Simulation summary

1. tantalum molybdenum tungsten nitride (Ta2MoWN4) (Amm2, no. 38): PBEsol density of states N(E) averaged over approximately E_F ± 0.4 eV 0.391 states/eV per atom, isotropic shear modulus μ (Hill approximation) 207.2 GPa, E_Hill 524.8 GPa, highest zone-center phonon frequency of the computed cell 630.3 cm^-1, mixing energy relative to Mo3WN4 and Ta3WN4 in the P-6m2 structure 0.169 meV/atom, ν (Hill average) 0.266
2. niobium carbide (NbC) (P-62m, no. 189): WC density of states N(E) averaged over approximately E_F ± 0.4 eV 0.639 states/eV per atom
3. Ag2Sn (Cmcm): r2SCAN density of states N(E) averaged over approximately E_F ± 0.4 eV 0.272 states/eV per atom, highest zone-center phonon frequency of the computed cell 144.0 cm^-1
4. intermetallic Rh4Au (I4/m, no. 87): PBEsol density of states N(E) averaged over approximately E_F ± 0.4 eV 1.468 states/eV per atom, highest zone-center phonon frequency of the computed cell 230.5 cm^-1
5. La3YSc2Se3S3 (Cm, no. 8), in the La3YLu2Se3S3 lattice: BEEF-vdW density of states N(E) averaged over approximately E_F ± 0.4 eV 0.600 states/eV per atom
6. ScTi2InN (P4/mmm): optPBE-vdW density of states N(E) averaged over approximately E_F ± 0.4 eV 0.880 states/eV per atom
7. Y2Co4SiGeAs2 (Amm2): optB86b-vdW density of states N(E) averaged over approximately E_F ± 0.4 eV 0.651 states/eV per atom, near-E_F spin polarization 10.63 %, maximum local spin moment 0.588 Bohr magnetons
8. Y2Co2In (Immm): HSE06 density of states N(E) averaged over approximately E_F ± 0.4 eV 0.377 states/eV per atom, near-E_F spin polarization -9.27 %, maximum local spin moment 1.916 Bohr magnetons
9. intermetallic CoSn2 (I4/mcm, no. 140): r2SCAN density of states N(E) averaged over approximately E_F ± 0.4 eV 0.509 states/eV per atom, polarization-averaged intraband plasma energy 4.667 eV, in-plane Drude plasma frequency 5.021 eV, intraband plasma energy for polarisation parallel to the c axis 3.861 eV, product of resistivity and electron mean free path, averaged over directions 13.96 10⁻¹⁶ Ω m², ρ_0λ within the basal plane 12.14 10⁻¹⁶ Ω m²
10. intermetallic BaZn3Ga (I4mm, no. 107): OFR2 density of states N(E) averaged over approximately E_F ± 0.4 eV 0.549 states/eV per atom
11. Ti3GeTe8 (P2): optB86b-vdW density of states N(E) averaged over approximately E_F ± 0.4 eV 0.646 states/eV per atom
12. intermetallic Mg6La4CuAg (Fmm2, no. 42): r2SCAN+SOC density of states N(E) averaged over approximately E_F ± 0.4 eV 0.783 states/eV per atom
13. intermetallic Sr3Zn (P4/mmm, no. 123): AM05 density of states N(E) averaged over approximately E_F ± 0.4 eV 1.024 states/eV per atom
14. TiSn3Te8 (P2/m): LDA density of states N(E) averaged over approximately E_F ± 0.4 eV 0.648 states/eV per atom
15. intermetallic Pt2Fe5Pd (I4/mmm, no. 139): mBEEF density of states N(E) averaged over approximately E_F ± 0.4 eV 0.770 states/eV per atom, near-E_F spin polarization -66.05 %, maximum local spin moment 3.118 Bohr magnetons, mixing energy relative to PtPd3 and PtFe3 in the Pm-3m structure -67.68 meV/atom
16. cadmium aluminum selenide (CdAl2Se4) (Cccm, no. 66): PBEsol density of states N(E) averaged over approximately E_F ± 0.4 eV 0.097 states/eV per atom
17. titanium tungsten aluminum carbide (Ti3W3Al2C4) (P3m1, no. 156): TPSS density of states N(E) averaged over approximately E_F ± 0.4 eV 0.386 states/eV per atom
18. strontium oxide (SrO4) (C2/c, no. 15): PBEsol density of states N(E) averaged over approximately E_F ± 0.4 eV 0.934 states/eV per atom, isotropic shear modulus μ (Hill approximation) 22.39 GPa, E_Hill 60.30 GPa, highest zone-center phonon frequency of the computed cell 1209 cm^-1, ν (Hill average) 0.346, polycrystalline longitudinal sound velocity 4.789 km/s
19. strontium indium nitride (SrInN) (P4/nmm, no. 129): r2SCAN density of states N(E) averaged over approximately E_F ± 0.4 eV 0.153 states/eV per atom
20. CaEuSn4 (P2/m): PBEsol+SOC density of states N(E) averaged over approximately E_F ± 0.4 eV 0.736 states/eV per atom, maximum local spin moment 6.571 Bohr magnetons, max. abs. orbital moment on a single atom 0.214 Bohr magnetons, mixing energy relative to CaSn2 and EuSn2 in the P-3m1 structure 4.712 meV/atom
21. zirconium vanadium nitride (ZrVN2) (P-6, no. 174): WC density of states N(E) averaged over approximately E_F ± 0.4 eV 0.471 states/eV per atom
22. manganese zinc carbide (Mn3ZnC) (Pm-3m, no. 221): HISS density of states N(E) averaged over approximately E_F ± 0.4 eV 0.240 states/eV per atom, near-E_F spin polarization -17.66 %, maximum local spin moment 3.811 Bohr magnetons [observed: ordered moment 1.3 μB (powder, for Mn, 295 K, neutron diffraction)]
23. bismuth gallium aluminum arsenide (BiGaAlAs3) (C2221, no. 20): PBEsol density of states N(E) averaged over approximately E_F ± 0.4 eV 0.228 states/eV per atom
24. intermetallic Sc2InAl (P4/mmm, no. 123): PBEsol density of states N(E) averaged over approximately E_F ± 0.4 eV 0.830 states/eV per atom, highest zone-center phonon frequency of the computed cell 288.1 cm^-1
25. Sn3Si2Ge4C3 (Cm): r2SCAN density of states N(E) averaged over approximately E_F ± 0.4 eV 0.042 states/eV per atom, highest zone-center phonon frequency of the computed cell 714.5 cm^-1, mixing energy relative to SnGe2C and SnSi2C in the R3m structure -37.73 meV/atom
26. intermetallic NbAl2 (P6/mmm, no. 191): r2SCAN density of states N(E) averaged over approximately E_F ± 0.4 eV 0.624 states/eV per atom
27. Ta3NbPt (Cm): r2SCAN density of states N(E) averaged over approximately E_F ± 0.4 eV 0.808 states/eV per atom, highest zone-center phonon frequency of the computed cell 213.5 cm^-1, mixing energy relative to Nb4Pt and Ta4Pt in the C2/m structure 6.950 meV/atom
28. intermetallic CaYRh4 (F-43m, no. 216): LDA density of states N(E) averaged over approximately E_F ± 0.4 eV 0.888 states/eV per atom
29. tantalum nickel boride (TaNiB4) (Cmmm, no. 65): PBEsol density of states N(E) averaged over approximately E_F ± 0.4 eV 0.349 states/eV per atom, isotropic shear modulus μ (Hill approximation) 132.2 GPa, E_Hill 343.6 GPa, ν (Hill average) 0.300, polycrystalline longitudinal sound velocity 6.999 km/s, transverse elastic wave velocity in the polycrystal 3.742 km/s
30. intermetallic Ti2PdAl8 (P4/mmm, no. 123): PBEsol+SOC density of states N(E) averaged over approximately E_F ± 0.4 eV 0.500 states/eV per atom
31. tantalum titanium carbide (Ta3TiC2) (P-3m1, no. 164): optB88-vdW density of states N(E) averaged over approximately E_F ± 0.4 eV 0.588 states/eV per atom
32. intermetallic TiNb2Al9 (Fmmm, no. 69): LDA (VWN) density of states N(E) averaged over approximately E_F ± 0.4 eV 0.288 states/eV per atom